Simulation summary

Li₄B₂O₅ (C2/c, no. 15); r²SCAN; mean atomic volume 8.8 Å^3/atom
BaPd2Au (R-3m); r²SCAN; mean atomic volume 24.7 Å^3/atom
MoRh₄Pt₇ (P1̄, no. 2); r²SCAN; mean atomic volume 14.7 Å^3/atom
C₃₀H₁₈N₁₀PtS₆ (P1̄, no. 2); r2SCAN+rVV10; mean atomic volume 11.7 Å^3/atom
Y₂AlGe₃ (Pnma, no. 62); r²SCAN; mean atomic volume 21.1 Å^3/atom
La₃NSe₃ (Pnma, no. 62); r2SCAN+rVV10; mean atomic volume 26.3 Å^3/atom
TmFeO₃ (P6₃cm, no. 185); r2SCAN+U; mean atomic volume 12.1 Å^3/atom; vs measured: TmFeO3 (Pnma): volume = 11.10 Å³/atom (diffraction)
Ag₂TeO₄ (Fddd, no. 70); r²SCAN; mean atomic volume 15.4 Å^3/atom
SrY₂Mg₉ (R3̄m, no. 166); r²SCAN; mean atomic volume 26.9 Å^3/atom
NaCrP2O7 (P21/c); r2SCAN+U; mean atomic volume 11.4 Å^3/atom
LaRhTiO6 (C2); r²SCAN; mean atomic volume 12.9 Å^3/atom
WCr3B4 (Imm2); r²SCAN; mean atomic volume 8.9 Å^3/atom